First-principles data

Mn₂AuSi in #123
functional: PBEsol
formation energy: -0.1 eV per atom

ZnSi2O5 in Cmcm
functional: SevenNet-l3i5 (machine-learned potential)
formation energy: -2.2 eV per atom

CuSbSe₂ in #160
functional: r2SCAN
formation energy: 0.0 eV per atom
expt.: CuSbSe2 (Pnma): formation enthalpy = -98.4 kJ/mol (at 298 K, by electromotive force measurements)

Ba₂MnCoO₆ in #123
functional: PBE
formation energy: -1.9 eV per atom

FeCo3 in P-6m2
functional: r2SCAN
remark: doubtful: it includes the strain energy of another functional's geometry
formation energy: 0.0 eV per atom

ZrSi₂C₂Sn in #44
functional: MACE-MPA-0 (machine-learned potential)
formation energy: 0.1 eV per atom

YSc2N3 in P-3m1
functional: PET-MAD-S 1.6 (machine-learned potential)
formation energy: -2.1 eV per atom

RuIrPtNi in #47
functional: vdW-DF-cx
formation energy: 0.1 eV per atom

Pb₃SeTe₂ in #15
functional: PBEsol
formation energy: -0.4 eV per atom

Cr2VWMn4 in R-3m
functional: revPBE
remark: doubtful: it includes the strain energy of another functional's geometry
formation energy: 0.1 eV per atom

K₂MgF₂Cl₂ in #139
functional: PBEsol
formation energy: -2.5 eV per atom

Tb₂Fe₁₅Ga₂C₃ in #166
functional: PBE
formation energy: -0.1 eV per atom